formula; space group; system; theory; remark; result; experiment
PtNi2TeO6; R3, #146; -0.8% uniaxial strain along [11-20]; MACE-MPA-0 (machine-learned potential); -; V/N 11.8 Å³/atom; -
MgCdSc4O8; F-43m, #216; -; HSE06 hybrid DFT; -; calculated electronic band gap 5.33 eV; -
Fe3Sn; P6_3/mmc, #194; on the lattice of Fe3Ge; DFT (PBEsol); -; "density of electronic states g(E) within roughly 0.2 eV on either side of the Fermi level 0.704 states/eV per atom; near-E_F spin polarization -30.23 %; maximum spin magnetic moment on a single atom 1.992 μB"; unstrained Fe3Sn (D0_19, P63/mmc): ordered moment = 2.27 μB (for Fe, 77 K)
8H-silicon carbide; -; -0.75% biaxial strain in the (0001) plane; DFT (PBE); -; "a-axis length 3.077 Å; c lattice constant 20.31 Å; theoretical density 3.199 g cm⁻³; mean nearest-neighbour (NN) spacing 1.888 Å; shortest C nearest-neighbour distance 1.887 Å; maximum first-shell C–neighbour separation r_max 1.904 Å"; "unstrained SiC (4H, P63mc): density = 3.2 g/cm³; unstrained SiC (8H1 (ccch stacking), P63mc): a = 3.079, c = 20.147 Å"
AlCd2; I4/mmm, #139; on the lattice of AlAu2; r2SCAN meta-GGA; without LO-TO splitting; highest-frequency Γ mode without LO–TO splitting 269 cm⁻¹; -
gamma-tungsten trioxide; -; +1.6% uniaxial strain along [001]; HSE06@PBE; doubtful: the cells may differ in a second way, such as a distortion that only some of them made, so their differences needn't come from the stated change; calculated electronic band gap 2.67 eV; unstrained WO3 (P21/c): band gap = 2.6 eV (bulk)
IrWO5; Amm2, #38; +1.6% biaxial strain in the (001) plane, other dimensions held; DFT-LDA; -; density of electronic states g(E) within roughly 0.2 eV on either side of the Fermi level 0.289 states/eV per atom; -
AuCu3-type YIn3; Pm-3m, #221; -; DFT (PBEsol); -; incompressibility 63 GPa; -
CuFeNi4O8; F-43m, #216; -; PBE+U; -; total magnetic moment per atom 0.07 μB/atom; -
BaCaC2O6; R-3m, #166; -; MACE-MPA-0 (machine-learned potential); without LO-TO splitting; highest-frequency Γ mode without LO–TO splitting 1425 cm⁻¹; BaCaC2O6 (P21/m): highest zone-centre phonon = 1511 cm⁻¹ (295 K, Raman scattering)
Hf2NbN3; Cmmm, #65; -; DFT (PBEsol); -; V/N 11.1 Å³/atom; -
MoSeTe; -; two-dimensional structure; DFT (PBEsol); doubtful; density of electronic states g(E) within roughly 0.2 eV on either side of the Fermi level 0.220 states/eV per atom; -
Ga4AlAs3Sb2; Cm, #8; -; DFT (PBE); -; "shortest Al nearest-neighbour distance 2.496 Å; maximum first-shell Al–neighbour separation r_max 2.683 Å"; -
CoNiSi4; P4/mmm; +1% biaxial strain in the (001) plane; PET-MAD-S 1.6 (machine-learned potential); -; "strain energy 1.827 meV atom⁻¹; avg. in-plane stress (+ = tension) 2.301 GPa"; -
HfZrTi2O8; Imm2, #44; -; MACE-MPA-0 (machine-learned potential); -; V/N 11.8 Å³/atom; -
Ti2N2O; Cmc21; -2% biaxial strain in the (100) plane; rSCAN; -; electron band mass 0.98 m₀; -